Compound; Space group; System; observed; Theory; Result
Ti3Mn2H2; I4/mmm, No. 139; -; -; r2SCAN; "largest site-resolved magnetic moment 2.55 μB; magnetization 0.27 T; unsigned degree of spin polarisation at E_F 42 %"
VSBr; P2_1/m, No. 11; -; -; r²SCAN+rVV10; "shear modulus of elasticity 25 GPa; Young modulus 59 GPa"
Ni3AuS4; R-3m, No. 166; -; -; r2SCAN; formation energy from the elements -0.40 eV per atom
BaMn2N2; P2_1/m, No. 11; -; -; r2SCAN; magnetic moment 0.00 μ_B/atom
ZnHfRuO6; Pnc2; -; -; r2SCAN; average volume per atom 11.2 Å³/atom
AlTiSe3; Cmc2_1, No. 36; -; -; HSE06+D3; average volume per atom 22.4 Å³/atom
CuCr4VS8; F-43m, No. 216; -; -; r2SCAN; K_0 97 GPa
LaFe2Ge2 (104); I4/mmm, No. 139; -; -; r2SCAN; E_surf 1.19 J/m²
Nb4O5 (201); P4_2/nmc, No. 137; -; -; r2SCAN; E_vac − E_VBM 3.91 eV
CuSiO3; P21/c; -; CuSiO3 (R-3): volume = 15.50 Å³/atom (diffraction); r²SCAN+U; average volume per atom 11.1 Å³/atom
Sr2Sc2O5; Pbcm, No. 57; -; -; r2SCAN; formation energy from the elements -3.47 eV per atom
ScHf3N5; Cm, No. 8; NM calculation; -; r2SCAN; "mass per unit volume 9.36 g cm⁻³; cohesion energy 7.16 eV per atom"
CaMnO2; Amm2, No. 38; -; -; r2SCAN; formation energy from the elements -2.50 eV per atom
ordered Sn0.75Ge0.25; Pmma, No. 51; start: HSE06; -; G0W0@HSE06 with spin-orbit coupling; signed inversion gap at the G0W0 level (negative when bands are inverted) -0.92 eV
HfFe; Cmcm, No. 63; -; -; r²SCAN with spin-orbit coupling in second variation; orbital magnetic moment of the most magnetic atom (r2SCAN) 0.054 μB
IrP2O5; Cm, No. 8; -; -; r²SCAN+rVV10; "mass per unit volume 5.49 g cm⁻³; E_hull (compound itself excluded from the hull) 96 meV per atom; cohesion energy 5.41 eV per atom; density of states at the Fermi level 0.12 per eV per atom"